cubic calcium dihydride (CaH2) (Fm-3m, #225), at 4.5 GPa by GGA-PBEsol (remark: without LO-TO splitting) → top optical phonon 1013 cm-1
trigonal Cd4S3Te (P3m1, #156) by MACE-MPA-0 (machine-learned potential) (remark: without LO-TO splitting) → top optical phonon 264 cm-1
cubic Mg4O8SiSn (F-43m, #216) by GGA-PBEsol (remark: without LO-TO splitting) → top optical phonon 778 cm-1
hcp elemental magnesium (P6_3/mmc, #194) by PET-MAD-S 1.6 (machine-learned potential) (remark: without LO-TO splitting) → top optical phonon 257 cm-1; vs measured: highest zone-centre phonon 7.23 THz (hcp, 290 K, Γ3+ mode, from force-constant fit to measured phonon data)
WN2 (P-6m2), +2% uniaxial strain along [1-100], other dimensions held by r²SCAN (remark: without LO-TO splitting) → top optical phonon 1055 cm-1
CaH2O2, 2D sheet by GGA-PBEsol (remark: without LO-TO splitting) → top optical phonon 3787 cm-1
InAuSb2 (P3m1) by MACE-MPA-0 (machine-learned potential) (remark: without LO-TO splitting) → top optical phonon 164 cm-1
tetragonal AuCl6Cs2In (P4/mmm, #123) by PET-OMAD-S (machine-learned potential) (remark: without LO-TO splitting) → top optical phonon 286 cm-1
cubic Mo2NbTa (Fm-3m, #225) by GGA-PBEsol (remark: without LO-TO splitting) → top optical phonon 251 cm-1
cubic IrRu3 (Pm-3m, #221) by PET-OMat-S (machine-learned potential) (remark: without LO-TO splitting) → top optical phonon 158 cm-1
cubic Hg3P4Zn3 (P-43m, #215) by PET-OMat-S (machine-learned potential) (remark: without LO-TO splitting) → top optical phonon 239 cm-1
IrSb3 (Im-3) by SevenNet-0 (machine-learned potential) (remark: without LO-TO splitting) → top optical phonon 177 cm-1
cubic GeHfO4 (F-43m, #216) by r²SCAN+D3(BJ)-ATM (remark: without LO-TO splitting) → top optical phonon 1037 cm-1
rhombohedral GeSi3 (R3m, #160), at 2 GPa by GGA-PBEsol (remark: without LO-TO splitting) → top optical phonon 503 cm-1; vs measured: Si0.75Ge0.25 (diamond-type random alloy, Fd-3m): highest zone-centre phonon 502 cm⁻¹ (film, 300 K, Raman scattering)
zinc blende cadmium(II) telluride, +1.5% biaxial strain in the (001) plane by GGA-PBEsol (remark: without LO-TO splitting) → top optical phonon 141 cm-1; vs measured: unstrained CdTe (F-43m): highest zone-centre phonon 141 cm⁻¹ (Raman scattering)
tetragonal iron disilicide (FeSi2) (P4/mmm, #123) by GGA-PBEsol (remark: without LO-TO splitting) → top optical phonon 554 cm-1
trigonal GeSi (P3m1, #156) by GGA-PBEsol (remark: without LO-TO splitting) → top optical phonon 475 cm-1; vs measured: Si0.5Ge0.5 (diamond-type random alloy, Fd-3m): highest zone-centre phonon 490 cm⁻¹ (film, 300 K, Raman scattering)
C (Fd-3m), -1% uniaxial strain along [001] by MACE-MPA-0 (machine-learned potential) (remark: without LO-TO splitting) → top optical phonon 1178 cm-1; vs measured: unstrained C (diamond, Fd-3m): highest zone-centre phonon 1332 cm⁻¹ (single crystal, T2g, Raman)
orthorhombic Br2Cs3Na3O2 (Fmmm, #69) by SevenNet-0+D3(BJ) (machine-learned potential) (remark: without LO-TO splitting) → top optical phonon 371 cm-1
trigonal platinum ditelluride (PtTe2) (P-3m1, #164), -1% biaxial strain in the (10-10) plane by rev-vdW-DF2 (remark: without LO-TO splitting) → top optical phonon 166 cm-1
monoclinic O4SiSn (P2, #3) by rigid-ion Morse (force field) (remark: without LO-TO splitting) → top optical phonon 994 cm-1
Hf3ZrN4 (Cmmm) by GGA-PBEsol (remark: without LO-TO splitting) → top optical phonon 536 cm-1
tetragonal AlAs3Ga2 (I-4m2, #119) by DFT-LDA (remark: without LO-TO splitting) → top optical phonon 381 cm-1
tetragonal O6Pb2SnTi (P4/mmm, #123) by GGA-PBE (remark: without LO-TO splitting) → top optical phonon 697 cm-1